Calculated properties

According to r²SCAN+D3(BJ), germanium(IV) iodide (C2/c, monoclinic) has a volume of 43.1 Å³ per atom. Measurements on GeI4 (Pa-3) find a volume of 42.02 Å³/atom (diffraction).
According to SevenNet-0 (machine-learned potential), AuCo3N (P-4m2, tetragonal) (remark: not the ground state) has a volume of 11.1 Å³ per atom.